DFT results

Co2Ni4N (space group Cmmm) by DFT-r2SCAN → largest atomic magnetic moment 2.10 Bohr magnetons, magnetisation μ0M 0.00 T, absolute value of the spin polarization at EF 0.00 %, energy gain of the FM state over the most stable alternative spin configuration -8 meV per magnetic atom
CoInSn2 (space group C2/m) by DFT-r2SCAN → largest atomic magnetic moment 0.84 Bohr magnetons, magnetisation μ0M 0.00 T, absolute value of the spin polarization at EF 0.00 %, energy gain of the FM state over the most stable alternative spin configuration -21 meV per magnetic atom
ZrFeRu2B4 (space group P-6m2) by DFT-r2SCAN (remark: the magnetic order is undecided) → largest atomic magnetic moment 3.43 Bohr magnetons, magnetisation μ0M 0.64 T, absolute value of the spin polarization at EF 13 %, energy gain of the FM state over the most stable alternative spin configuration 0.0 meV per magnetic atom
Sr3Mo2Al3 (space group Pmm2) by DFT-r2SCAN (remark: the magnetic order is undecided) → largest atomic magnetic moment 0.06 Bohr magnetons, magnetisation μ0M 0.01 T, absolute value of the spin polarization at EF 2 %
Ba2La2MgIr2O12 (space group R-3) by DFT-r2SCAN (remark: the magnetic order is undecided) → largest atomic magnetic moment 1.07 Bohr magnetons, magnetisation μ0M 0.00 T
Ti5NiN (space group P4/nmm) by DFT-r2SCAN (remark: the magnetic order is undecided) → largest atomic magnetic moment 0.27 Bohr magnetons, magnetisation μ0M 0.00 T, absolute value of the spin polarization at EF 0.00 %, energy gain of the FM state over the most stable alternative spin configuration -1 meV per magnetic atom
NbV4CrAu2 (space group P-4m2) by DFT-r2SCAN (remark: the magnetic order is undecided) → largest atomic magnetic moment 2.37 Bohr magnetons, magnetisation μ0M 0.20 T, absolute value of the spin polarization at EF 7 %, energy gain of the FM state over the most stable alternative spin configuration -74 meV per magnetic atom
MoMnCo2 (space group F-43m) by DFT-r2SCAN → largest atomic magnetic moment 3.04 Bohr magnetons, magnetisation μ0M 1.50 T, absolute value of the spin polarization at EF 25 %, energy gain of the FM state over the most stable alternative spin configuration 86 meV per magnetic atom
FePO4 (space group I-4) by r2SCANh → largest atomic magnetic moment 3.85 Bohr magnetons, magnetisation μ0M 0.00 T, energy gain of the FM state over the most stable alternative spin configuration -15 meV per magnetic atom; vs experiment: FePO4 (Pnma): ordered moment = 4.15 μB (for Fe, at 2 K, by neutron diffraction, on a powder)
FeCuAsI (space group P21/c) by r2SCAN+rVV10 → largest atomic magnetic moment 2.99 Bohr magnetons, magnetisation μ0M 0.00 T, energy gain of the FM state over the most stable alternative spin configuration -121 meV per magnetic atom
WFe4 (space group Fmmm) by DFT-r2SCAN (remark: the magnetic order is undecided) → largest atomic magnetic moment 2.84 Bohr magnetons, magnetisation μ0M 0.00 T, absolute value of the spin polarization at EF 0.00 %, energy gain of the FM state over the most stable alternative spin configuration -2.3 meV per magnetic atom
MgNiZrO4 (space group P1) by r2SCAN+U (remark: the magnetic order is undecided) → largest atomic magnetic moment 1.68 Bohr magnetons, magnetisation μ0M 0.30 T, energy gain of the FM state over the most stable alternative spin configuration 0.0 meV per magnetic atom